Computed values

When Ga3BP4 (space group P-4m2, No. 115) is calculated with DFT (r2SCAN) (remark: without LO-TO splitting), the highest zone-center phonon is 645 cm⁻¹.
When Ni5GeSi (space group P4/mmm, No. 123) is calculated with DFT (PBEsol) (remark: without LO-TO splitting), the highest zone-center phonon is 416 cm⁻¹.
When beta-MoGe2 (space group I4/mmm) (-3.6% uniaxial strain along [100]) is calculated with hybrid DFT (HSE06) (remark: without LO-TO splitting), the highest zone-center phonon is 279 cm⁻¹.
We ran r2SCAN+D3(BJ) on Te4Bi3AsSe2 (space group Cm, No. 8) (remark: without LO-TO splitting) and found that its highest zone-center phonon is 184 cm⁻¹.
Measurements on unstrained BeO (bromellite, P63mc) find a highest zone-centre phonon of 1097 cm⁻¹ (Raman). When beryllium oxide (BeO) (space group P42/mnm, No. 136) (+4.5% biaxial strain in (110), no Poisson relaxation) is calculated with r2SCAN+D3(BJ) (remark: without LO-TO splitting), the highest zone-center phonon is 929 cm⁻¹.
We ran DFT (PBEsol) on AgAlB4 (space group P6/mmm) (remark: without LO-TO splitting) and found that its highest zone-center phonon is 818 cm⁻¹.
We ran DFT (r2SCAN) on V2Ni (space group P-3m1, No. 164) (remark: without LO-TO splitting) and found that its highest zone-center phonon is 289 cm⁻¹.
As measured, unstrained CdP2 (P43212) has a highest zone-centre phonon of 465.7 cm⁻¹ (single crystal, infrared reflectance). We ran DFT (r2SCAN) on CdP2 (space group Pna21) (-1.5% uniaxial strain along [010]) (remark: without LO-TO splitting) and found that its highest zone-center phonon is 465 cm⁻¹.
We ran DFT (r2SCAN) on BaAg2SnS4 (space group I222) (remark: without LO-TO splitting) and found that its highest zone-center phonon is 348 cm⁻¹.
We ran PET-OMat-S (machine-learned potential) on TaRh2Ru (space group P4/mmm, No. 123) (remark: without LO-TO splitting) and found that its highest zone-center phonon is 211 cm⁻¹.
We ran DFT (r2SCAN) on Ta3Au (space group Pm-3n, No. 223) (lattice fixed to that of Hf3Au) (remark: without LO-TO splitting) and found that its highest zone-center phonon is 192 cm⁻¹.
When ZnTeO4 (space group P2/c, No. 13) is calculated with PET-OMat-S+D3(BJ) (machine-learned potential) (remark: without LO-TO splitting), the highest zone-center phonon is 748 cm⁻¹.
We ran HISS on SrGa2Se2Te2 (space group Cccm, No. 66) (remark: without LO-TO splitting) and found that its highest zone-center phonon is 279 cm⁻¹.
We ran PET-OMat-S (machine-learned potential) on Ga2GeTe (space group I-42d, No. 122) (+3% biaxial strain in (001), no Poisson relaxation) (remark: without LO-TO splitting) and found that its highest zone-center phonon is 251 cm⁻¹.
We ran GFN1-xTB (tight binding) on ordered In0.5Al0.5P0.75As0.25 (space group R3m, No. 160) ((0001) biaxial strain, ε = +1.5%) (remark: without LO-TO splitting) and found that its highest zone-center phonon is 383 cm⁻¹.
We ran DFT (PBEsol) on WRu3C4 (space group R3m, No. 160) (remark: without LO-TO splitting) and found that its highest zone-center phonon is 739 cm⁻¹.
When Zr2CSn (space group R-3m, No. 166) is calculated with MACE-MPA-0 (machine-learned potential) (remark: without LO-TO splitting), the highest zone-center phonon is 456 cm⁻¹.
We ran PET-OMat-S (machine-learned potential) on FeWB4 (space group Immm, No. 71) (remark: without LO-TO splitting) and found that its highest zone-center phonon is 885 cm⁻¹.
We ran hybrid DFT (HSE06) on Cd4Zn2Se2Te3S (space group P1, No. 1) ((100) biaxial strain, ε = +1%) (remark: without LO-TO splitting) and found that its highest zone-center phonon is 267 cm⁻¹.
When HfVWSi6 (space group Fmm2, No. 42) is calculated with DFT (PBEsol) (remark: without LO-TO splitting), the highest zone-center phonon is 404 cm⁻¹.
We ran DFT (r2SCAN) on lanthanum disilicate (La2Si2O7) (space group C2/m, No. 12) (remark: without LO-TO splitting) and found that its highest zone-center phonon is 1022 cm⁻¹.
We ran SOGGA11 on GaAlNP (space group P3m1, No. 156) (uniaxial strain ∥ [11-20]: -1.5%) (remark: without LO-TO splitting) and found that its highest zone-center phonon is 707 cm⁻¹.
When gamma-TiCu (space group P4/nmm) (-1.2% biaxial strain in the (100) plane) is calculated with GAM (remark: without LO-TO splitting), the highest zone-center phonon is 314 cm⁻¹.
When Ba2MgIn3 (space group Cm, No. 8) (0.5 GPa) is calculated with DFT (r2SCAN) (remark: without LO-TO splitting), the highest zone-center phonon is 218 cm⁻¹.
When Ca3Ga3Ge2SbO14 (space group P321, No. 150) is calculated with DFT (PBEsol) (remark: without LO-TO splitting), the highest zone-center phonon is 800 cm⁻¹.
In experiments on unstrained CuGaS2 (chalcopyrite, I-42d), the highest zone-centre phonon is 372 cm⁻¹ (Raman spectroscopy). When chalcopyrite CuGaS2 (space group I-42d) (-1.5% biaxial strain in the (001) plane) is calculated with hybrid DFT (HSE06) (remark: without LO-TO splitting), the highest zone-center phonon is 371 cm⁻¹.
When ScBiS2 (space group C2/c, No. 15) (uniaxial strain ∥ [010]: -1.6%) is calculated with DFT (PBEsol) (remark: without LO-TO splitting), the highest zone-center phonon is 363 cm⁻¹.
When Ba2CdO3 (space group P-3m1, No. 164) is calculated with PET-MAD-S 1.6 (machine-learned potential) (remark: without LO-TO splitting), the highest zone-center phonon is 415 cm⁻¹.
We ran DFT (r2SCAN) on TaIrCu (space group Cmcm, No. 63) (remark: without LO-TO splitting) and found that its highest zone-center phonon is 269 cm⁻¹.
We ran DFT (PBEsol) on V5Mo (space group Cmmm, No. 65) (remark: without LO-TO splitting) and found that its highest zone-center phonon is 292 cm⁻¹.
When LaPdSb (space group F-43m, No. 216) is calculated with DFT (r2SCAN) (remark: without LO-TO splitting), the highest zone-center phonon is 143 cm⁻¹.
We ran PET-OMat-S (machine-learned potential) on CsCdP (space group P-6m2, No. 187) (remark: without LO-TO splitting) and found that its highest zone-center phonon is 247 cm⁻¹.